DFT results

Formula  Space group  Case  Functional  Remark  Volume [Å³/atom]  lab value
trigonal AuAg2Sn  P3m1, #156  -  r2SCAN  -  20  -
rhombohedral SbAlO3  R3m, #160  -  PBEsol  -  11  -
cubic BaSrMgMoO6  F-43m, #216  -  HSE06  -  13  -
tetragonal In2AlNAs2  I-4m2, #119  -  r2SCAN+rVV10  -  22  -
rhombohedral CsRb2AsF6  R3, #146  -  mBEEF  -  21  -
tetragonal Y2BiO2  I4/mmm, #139  -  HSE06  -  20  -
rhombohedral Lu5N4  R-3m, #166  -  HSE06+D3(BJ)  -  15  -
tetragonal CrAl3  I4/mmm, #139  -  HISS  not the ground state; doubtful  15  -
monoclinic Rh3Pd2PtO6  C2/m, #12  -  HSE06  -  12  -
cubic Mo6PtRh  Pm-3, #200  -  PET-OMAD-S (machine-learned potential)  -  15  -
orthorhombic PtCu2Al  Pmm2, #25  -  r2SCAN+rVV10  -  13  -
cubic scandium monoselenide  F-43m, #216  -  SevenNet-0 (machine-learned potential)  -  28  ScSe (Fm-3m): volume 20.09 Å³/atom (diffraction)
rhombohedral Na2HfI6  R-3, #148  -  PET-OMat-S+D3(BJ) (machine-learned potential)  -  37  -
trigonal MgCd2O3  P-3m1, #164  -  PET-OMat-S (machine-learned potential)  -  12  -
orthorhombic Ta2Nb2Mo3Pt  Pmmm, #47  -  SCAN+rVV10  -  16  -
rhombohedral NaSnP  R3m, #160  -  PBEsol+D3  -  25  -
Ga4AlN4P  R3m  -  HSE06  -  13  -
MgCeSn  I4/mmm  +1% biaxial strain in the (100) plane  PBEsol  -  27  -
tetragonal ordered Ta0.5Nb0.5Mo3  P4/mmm, #123  (100) plane strained biaxially by -1%  PET-MAD-S 1.6 (machine-learned potential)  -  16  -
trigonal ordered Ga0.5Al0.5P  P3m1, #156  -  PBEsol  -  20  -
rhombohedral Ta3Cr2  R-3m, #166  -  OFR2  -  15  -
trigonal In3AlAsSb3  P3m1, #156  -  PET-OMAD-S (machine-learned potential)  -  32  -
scheelite-type CaMoO4  I41/a  +3% uniaxial strain along [110]  HSE06  -  13  unstrained CaMoO4 (I41/a): volume 12.99 Å³/atom (298 K, diffraction)
tetragonal LaPd3Si  P4mm, #99  -  PBEsol  -  18  -
rhombohedral SiGe8C  R3m, #160  -  r2SCAN  -  20  -
monoclinic InCuSnS3  P21/m, #11  -  r2SCAN  -  21  -
trigonal ordered Sc0.5Al0.5N  P3m1, #156  at 5 gigapascals  LDA  -  12  -
tetragonal Ga2GeS  I-42d, #122  at 4 gigapascals  PET-OMat-S (machine-learned potential)  -  22  -
tetragonal ordered Sr0.75Ca0.25Br2  I4/mmm, #139  -  r2SCAN  -  33  -
hexagonal Ti2VC  P63/mmc, #194  -  PBEsol  -  13  -
In2PSb  P3m1  -  HISS  -  30  -
CrB-type YCo  Cmcm  -  MS-B86bl  -  20  -